| compound | symmetry | system | measured | method | remark | result |
|---|---|---|---|---|---|---|
| AgCdSb | F-43m | Si atom occupying a Sb lattice site, site fraction 1/8 | - | DFT (PBE) | - | density of states N(E) averaged over approximately EF ± 0.4 eV 0.348 states/eV per atom |
| vacancy-ordered double perovskite rubidium hexabromostannate(IV) | Fm-3m | (111)-oriented surface, 18.4 Å thick film | - | PBE0@PBE | - | computed Eg^dir 3.223 eV |
| Zr2Ni2In | P4/mbm | - | - | DFT (PBEsol) | - | density of states N(E) averaged over approximately EF ± 0.2 eV 0.622 states/eV per atom |
| ordered WS0.5Se1.5 | P3m1 | neutral Se-on-S antisite, 24-atom cell, chemical potentials of the pure elements | - | PBE+D3(BJ) | - | energy of formation 0.56 eV |
| Li2ZrMoO6 | R3 | - | - | GW (G₀W₀@PBE) | - | computed band gap 4.08 eV |
| ordered GaTe0.5Se0.5 | P-3m1 | two-dimensional crystal, 2-layer slab | GaTe0.5Se0.5 (alloy, monoclinic, C2/m): band gap = 1.8 eV (nanostructure, photoluminescence) | PBE+D3 | - | computed band gap 1.06 eV |
| ordered Ge0.5Si2.5N4 | Pm | neutral N vacancy (site 3 of 8), 28-atom cell, chemical potentials of the pure elements | - | DFT (PBE) | doubtful | energy of formation 4.24 eV |
| ordered Sn0.5Ge0.5O | P4/nmm | neutral Sn-on-Ge antisite, 32-atom cell, chemical potentials of the pure elements | - | r2SCAN meta-GGA | doubtful: it includes the strain energy of another functional's geometry | energy of formation -0.69 eV |
| WSeTe | R3m | sheet, 2 layers | - | B3LYP | - | computed band gap 1.73 eV |
| CrBr2 (chromous bromide) | C2/m | two-dimensional crystal, 2-layer slab | - | PBE+D3(BJ) | not the ground state | ionisation energy 4.73 eV |
| alpha-NaHg | - | (001)-oriented surface, 5.4 Å thick film | - | DFT-LDA | doubtful: it includes the strain energy of another functional's geometry | surface formation energy 0.35 J/m² |
| ordered GaAs0.2Sb0.8 | Imm2 | (100)-oriented surface, 6.5 Å thick film | - | DFT (PBE) | - | mean NN distance 2.608 angstrom; slab thickness between the outermost nuclei 4.965 angstrom; smallest interatomic separation 2.468 angstrom |
| TiGeO4 | Cmmm | (010)-oriented surface, 12.9 Å thick film | - | r2SCAN meta-GGA | doubtful: it includes the strain energy of another functional's geometry | surface formation energy 1.09 J/m² |
| LiPd7 | Fm-3m | Cu atom occupying a Li lattice site, site fraction 1/4 | - | r2SCAN meta-GGA | - | lattice parameter a 7.764 angstrom; average distance from the dopant site to its 12 nearest neighbors 2.736 angstrom; relative change in volume per atom 0.005 % |
| Cd2AsCl | R3m | (11-20)-oriented surface, 8.8 Å thick film | - | HSE06 hybrid DFT | - | electron affinity (EA) 4.00 eV |
| TaNbCN | Pmm2 | neutral N vacancy, 32-atom cell, chemical potentials of the pure elements | - | r2SCAN meta-GGA | - | energy of formation 3.65 eV |
| VSnS4 | P2/m | two-dimensional crystal, 2-layer slab | - | DFT-LDA | - | net magnetic moment μ 0.09 μB/atom |
| In5GaSbAs5 | Cm | - | - | PBEsol+D3(BJ) | doubtful: it includes the strain energy of another functional's geometry | energy of mixing ΔE_mix (reference states: In5GaAs6 and In5GaSb6, both in space group Cm) 9.078 meV/atom |
| In2AlGaSe2Te2 | Pm | - | - | DFT-LDA | doubtful: it includes the strain energy of another functional's geometry | heat of formation -0.38 eV per atom |
| Hf2SnSiO8 | I-4m2 | Bi atom occupying a Sn lattice site, site fraction 1/4 | - | DFT-LDA | - | total spin magnetic moment of the cell 1 Bohr magnetons; maximum atom-resolved spin moment 0.160 Bohr magnetons |
| alpha-PbO2-type SnO2 | Pbcn | - | SnO2 (P42/mnm): formation enthalpy = -138.1 kcal/mol (291 K) | DFT (PBEsol) | - | heat of formation -1.76 eV per atom |
| ordered Sb2S1.5Te1.5 | C2/m | - | - | DFT-LDA | - | cell volume per atom 27.0 A^3/atom |
| BiSbSe2Te | P2/m | two-dimensional crystal, 2-layer slab | bulk BiSbSe2Te (tetradymite solid solution, R-3m): band gap = 0.3 eV (77 K, scanning tunneling spectroscopy) | HSE06@PBE | - | computed Eg^dir 0.926 eV |
| Pb2ZrTiO6 (lead zirconate titanate 50/50) | Pmm2 | Hf atom occupying a Zr lattice site, site fraction 1/4 | - | PBE0 | - | computed largest eigenvalue gap in the neighborhood of the Fermi level 4.128 eV; computed occupied-unoccupied gap 4.128 eV |